Calculated properties

formula & symmetry & system & experiment & method & theoretical band-gap energy [eV] \\
\hline
trigonal CdSiNSb & P3m1 & +0.75% uniaxial strain along [1-100] & - & PBE+D3 & 0.00 \\
MoSe2 & - & isolated sheet, +2.25% biaxial strain in its plane & - & MS2 & 1.31 \\
B1 LiH & - & +1% biaxial strain in the (001) plane & - & rev-vdW-DF2 & 3.00 \\
trigonal YAl4BN6 & P3m1 & - & - & rSCAN & 2.28 \\
HfSSe & P3m1 & -1.5% uniaxial strain along [0001] & - & GW (G0W0 from PBE) & 1.31 \\
Pb2ZrTiO6 & Imm2 & - & - & hybrid DFT (HSE06) & 3.82 \\
Nb2CO2 & - & isolated sheet, -1% biaxial strain in its plane & - & DFT (PBEsol) & 0.00 \\
cubic BaBrI & F-43m & at 4 GPa & BaBrI (Pnma) at ambient pressure: band gap = 5.58 eV (measured exciton peak) & hybrid DFT (HSE06) & 5.01 \\
rhombohedral Sc2BiAlO6 & R3 & - & - & RPBE & 2.62 \\
monoclinic RuRhCo2 & C2/m & -1% biaxial strain in the (100) plane & - & DFT (PBE) & 0.00 \\
monoclinic ordered W0.5Mo0.5Te2 & P21/m & - & - & hybrid DFT (HSE06) & 0.00 \\
monoclinic Ba4InNbO8 & C2/m & - & - & HSE06@PBE & 4.30 \\
trigonal CoCu4O5 & P3m1 & - & - & DFT (LDA) & 0.00 \\
rhombohedral NaLiTa2O6 & R3 & - & - & DFT (PBE) & 3.35 \\
SnSSe & C2/m & - & SnSSe (alloy, P-3m1): band gap = 1.59 eV (nanostructure, diffuse reflectance) & PBE+D3(BJ) & 0.70 \\
rhombohedral AlBN2 & R3m & - & - & HSE06@PBE & 4.47 \\
cubic HfO2 & Fm-3m & - & HfO2 (monoclinic, P21/c): band gap = 6.0 eV (approximate) & HSE06@PBE & 5.63 \\
wurtzite SiC & - & +1.12% shear strain between [0001] and [1-100] & unstrained SiC (2H, P63mc): band gap = 3.3 eV (indirect) & HSE06@PBE & 3.20 \\
Ga3AlN4 & Pm & +2% biaxial strain in the (001) plane & Al0.25Ga0.75N (alloy, amorphous): optical gap = 4.1 eV (film, from transmission cutoff near 300 nm, UV-visible transmission) & DFT (PBE) & 2.19 \\
rhombohedral MgZn6O7 & R3m & - & - & rev-vdW-DF2 & 0.91 \\
rhombohedral MoSi7C8 & R3m & - & - & DFT (PBEsol) & 0.00 \\
NaCl-type NaH & - & - & - & RPBE & 3.87 \\
rhombohedral Cr4VN5 & R-3m & - & - & DFT (PBEsol) & 0.00 \\
Nb4AlCN4 & R3m & at 7.5 GPa & - & rev-vdW-DF2 & 0.00 \\
cubic perovskite BaZrO3 & - & +1.6% uniaxial strain along [111] & unstrained BaZrO3 (cubic perovskite, Pm-3m): band gap = 5.3 eV & DFT (LDA) & 3.03 \\
trigonal ZrSe2 & P-3m1 & +2% uniaxial strain along [1-100], other dimensions held & unstrained ZrSe2 (1T, P-3m1): band gap = 1.1 eV & hybrid DFT (HSE06) & 0.67 \\
monoclinic Ga2AlN3 & Cc & -2% biaxial strain in the (001) plane & Ga2AlN3 (alloy, P63mc): band gap = 4.09 eV (film, photoluminescence peak) & vdW-DF-cx & 2.53 \\
TiSSe & P3m1 & on the lattice of SnSSe & - & hybrid DFT (HSE06) & 0.92 \\
cubic RbBr & Fm-3m & on the lattice of RbCl & unstrained RbBr (rocksalt, Fm-3m): band gap = 7.4 eV & DFT (PBEsol) & 4.57 \\
rhombohedral ordered In0.5Ga1.5O3 & R3 & -2.25% uniaxial strain along [0001] & In0.5Ga1.5O3 (alloy): band gap = 4.55 eV (film) & HSE06@PBE & 3.82 \\
orthorhombic ordered Ge1.5Si1.5N4 & Imm2 & +2.25% biaxial strain in the (100) plane, other dimensions held & - & DFT (r2SCAN) & 2.57 \\
rhombohedral Fe3SO6 & R3 & - & - & DFT (r2SCAN) & 0.00 \\